First-principles data

In experiments on RbBrCl2 (phase not stated), the formation enthalpy is -116.2 kcal/mol, or -1.26 eV/atom (298 K).
Q: What does HSE06 give for RbBrCl2 in R-3m?
A: The E_f is -1.08 eV/atom.

Q: What does PET-OMat-S+D3(BJ) (machine-learned potential) give for Ba2SrCaS4 in Imma, orthorhombic?
A: The compression modulus is 49 GPa.

Q: What does r2SCAN-L give for ordered Si1.5Sn0.5C in P3m1, trigonal (external pressure of 12 GPa)?
A: The computed electronic band gap is 0.00 eV.

When SiS2 (I-42d) is measured, the volume is 21.34 Å³/atom (diffraction).
Q: What does r2SCAN+D3(BJ) give for HP1-silicon disulfide?
A: The average volume per atom is 22.7 Å³ per atom.

In experiments on Sr2Co2O5 (Ima2), the volume is 13.36 Å³/atom (diffraction).
Task: estimate the CHGNet 0.3.0 (machine-learned potential) result for Sr2Co2O5 in P4/mmm.
Answer: average volume per atom 13.0 Å³ per atom

Q: What does PBEsol give for Zr4Ti2BSb2 in Amm2 (-1% biaxial strain in the (100) plane)?
A: The N(E) within ~0.2 eV of EF is 0.375 states/eV per atom, the total energy per atom referenced to zero strain is 2.639 meV atom⁻¹ and the average in-plane stress (σxx + σyy)/2 (tensile > 0) is -2.337 GPa.

Q: What does LDA give for CsCrTe2 in R3m (at 1.5 GPa)?
A: The magnetic moment is 0.75 μB per atom.

Q: What does PET-OMAD-S+D3(BJ) (machine-learned potential) give for In2Al5GaTe4S4 in Cm (+3.6% biaxial strain in the (100) plane)?
A: The total energy per atom referenced to zero strain is 11.03 meV atom⁻¹ and the average in-plane stress (σxx + σyy)/2 (tensile > 0) is 1.280 GPa.